Crystal	Symmetry	System	Theory	Remark	IP [eV]	expt.
SiGe2N4 (010)	P2_1/m	6.0 Å slab	WC	-	6.13	-
silicon dicarbide (11-20)	P-3m1	4.4 Å slab	RPBE	-	4.65	-
lithium fluoride	-	slab cut parallel to the (001) plane, ~10 Å thick, outermost Li replaced by Na	HSE06@PBE	-	8.19	-
zincblende SiGe (110)	-	H-terminated 9.8 Å slab	DFT (LDA)	-	4.61	-
InGaAlN3 (11-20)	P3m1	8.2 Å slab	PBE+D3	-	5.24	-
RbSrCO3F	-	slab cut parallel to the (11-20) plane, ~8 Å thick, outermost O replaced by S	HSE06@PBE	-	6.12	-
GaAl2P3	P3m1	(11-20) surface, 3.9 Å film	DFT (PBE)	-	5.89	-
PZT 50/50 (010)	Amm2	16.0 Å slab	DFT (PBEsol)	-	5.48	-
α-germanium selenide	-	2D sheet, thickness of 3 layers	rev-vdW-DF2	-	4.72	GeSe (orthorhombic layered, Pnma): ionisation energy = 5.48 eV (XPS)
TiSn2S6	C2/m	2D sheet, thickness of 2 layers	DFT (LDA)	-	6.52	-
InGaS2	R3m	2D sheet, 1L	hybrid DFT (HSE06)	doubtful	6.80	-
tolbachite (copper(II) chloride)	C2/m	2D sheet, thickness of 2 layers	r2SCAN+D3(BJ)	-	7.09	-
Pb2STe (11-20)	R-3m	8.9 Å slab	DFT (LDA)	-	4.76	-
anatase-type zirconia (100)	-	4.0 Å slab	DFT (PBE)	-	7.10	-
Bi3SbSe2Te4	-	neutral V(Te) center (next to 1 Bi and 2 Sb) in a sheet, 20-atom simulation cell	PBE+D3(BJ)	doubtful	5.16	-
BaTeS2 (100)	P-42_1m	10.8 Å slab	HSE06@PBE	-	5.63	-